First-principles data

formula	space group	system	functional	remark	result	expt.
Ca₄Hf₃O₁₀	I4/mmm, No. 139	-	mBEEF	-	volume 13.7 Å^3/atom	-
CaFeSi₂	Cmcm, No. 63	at 2.5 GPa	r²SCAN	-	net magnetic moment μ 0.00 μB/atom	-
δ-AuSn	-	-2% biaxial strain in the (0001) plane	GGA-PBEsol	-	DOS near EF (about ±0.2 eV) 0.333 states/eV per atom; mean Fermi speed 11.42 10⁵ m/s; average of the two in-plane principal stresses (tension taken as positive) -3.331 GPa	-
tetragonal zircon BiVO₄	-	+2.25% uniaxial strain along [001]	HSE	-	theoretical energy gap 3.81 eV	-
Ba₂GaTaO₆	Fm3̄m, No. 225	-	vdW-DF-C09	-	formation enthalpy -3.20 eV per atom	-
V₆Ga₂C	I4/mmm, No. 139	-0.75% biaxial strain in the (100) plane	r²SCAN	-	unit cell dimension c 6.890 angstrom; crystal density 6.594 g/cc; average nearest-neighbor distance 2.154 angstrom; shortest C–neighbor distance in the first coordination shell 1.964 angstrom; first-shell C bond distance (max.) 2.042 angstrom	-
alpha-nitrogen (N)	-	-	TASK	doubtful	hole effective mass (harmonic mean over directions) 9.330 m_e	-
Al₃Se₄	R3̄m, No. 166	-	r²SCAN+D3(BJ)	-	DOS near EF (about ±0.2 eV) 0.169 states/eV per atom	-
ordered CuSbSe₀.₇₅S₀.₂₅Te	Pm, No. 6	-	MACE-MPA-0+D3(BJ) (machine-learned potential)	-	volume 24.5 Å^3/atom	-
CaNb₂In₄	I4/mmm, No. 139	-	HISS	without LO-TO splitting	ω_max(Γ) 221 cm⁻¹	-
Sr2Rh2Ru	Immm	-	PET-OMat-S (machine-learned potential)	-	formation enthalpy -0.03 eV per atom	-
CsTlCu₂I₄	I222, No. 23	-	LDA	-	theoretical smallest valence-to-conduction band gap at the same k-point 2.561 eV	-
orthorhombic KNbO₃	-	at 10 GPa	HSE06+BSE	-	BSE refractive index at 589 nm 2.435	KNbO3 (Amm2) at ambient pressure: refractive index 2.33 (at 633 nm)
LaAgTiO₄	P4/nmm, No. 129	at 6 GPa	GGA-PBEsol	-	conduction-band effective mass 0.64 m_e	-
ZnTi₄In₅	P4/mmm, No. 123	-	GGA-PBEsol	-	frequency of the lowest Γ-point optical mode (negative values denote imaginary frequencies) -39.48 cm⁻¹	-
Sc3AlO	Pm-3m	-3% biaxial strain in the (111) plane	r²SCAN	-	volume 16.1 Å^3/atom	-
PbB₂SnO₆	R3̄, No. 148	-	GGA-PBEsol	doubtful: two programs disagree under PBEsol	hole effective mass (harmonic mean over directions) 1.837 m_e	-
Pb₇Bi₃O₂	I4/mmm, No. 139	-	HSE	-	volume 28.2 Å^3/atom	-
C10H12P2O4	P-1	at 2 GPa	LDA	-	hole effective mass (harmonic mean over directions) 1.696 m_e	-
Y2CoAgO6	R-3	-	BEEF-vdW	doubtful: it includes the strain energy of another functional's geometry	formation enthalpy -2.01 eV per atom	-
BiNiO3	R-3c	-	PBEsol+DMFT	-	theoretical energy gap 0.00 eV	BiNiO3 (triclinic distorted perovskite, P-1): band gap 1.1 eV (powder, soft X-ray emission and absorption)
Fe₇Co	I4/mmm, No. 139	-	EAM (force field)	without LO-TO splitting	ω_max(Γ) 301 cm⁻¹	-
C₄H₆S	C2/c, No. 15	-	r²SCAN+D3(BJ)	-	crystal density 1.261 g/cc; average nearest-neighbor distance 1.176 angstrom; cell length b 7.342 angstrom; unit cell dimension c 9.577 angstrom; conventional unit-cell parameter β 101.4 °; mean distance between the S site and its first-shell neighbors 1.618 angstrom	-
C₆H₇NTe₃	P2₁/m, No. 11	-	rVV10	-	frequency of the lowest Γ-point optical mode (negative values denote imaginary frequencies) -38.45 cm⁻¹	-